Simulation summary

Mn3CrSiO7 (P63) was studied in PBE+U, where its V/N equals 12 Å3/atom.
Within PBE, WMoSe6 (P4mm) is found to have a V/N of 38 Å3/atom.
Within PET-OMat-S (machine-learned potential), orthorhombic perovskite SrHfO3 (Pnma) is found to have a V/N of 14 Å3/atom.
In experiments on SnO2 (P42/mnm), the volume is 11.91 Å³/atom (diffraction). Within PBE, rutile SnO2 (P42/mnm) is found to have a V/N of 13 Å3/atom.
Within PBEsol, HfZrO4 (P21/m) is found to have a V/N of 21 Å3/atom.
Within PBE, ScTi3N4 (Pm-3m) (+1% biaxial strain in the (001) plane) is found to have a V/N of 10 Å3/atom.
When TiSi2 (Fddd) is measured, the volume is 14.14 Å³/atom (diffraction). Within MACE-MPA-0 (machine-learned potential), TiSi2 (Fm-3m) is found to have a V/N of 17 Å3/atom.
In experiments on unstrained Cu2ZnSnS4 (I-4), the volume is 20.02 Å³/atom (293 K, diffraction). kesterite Cu2ZnSnS4 (+1.5% uniaxial strain along [100]) was studied in revPBE+D3(BJ), where its V/N equals 20 Å3/atom.
MgCdHF3 (Cmcm) was studied in SevenNet-0 (machine-learned potential), where its V/N equals 14 Å3/atom.
Within r2SCAN, NbWO5 (I4mm) (at 6 GPa) is found to have a V/N of 18 Å3/atom.
Measurements on Cu2S (P43212) find a volume of 15.02 Å³/atom (diffraction). Within r2SCAN, cubic Cu2S is found to have a V/N of 14 Å3/atom.
Within PBE, Ge4TeSe3 (R3m) is found to have a V/N of 25 Å3/atom.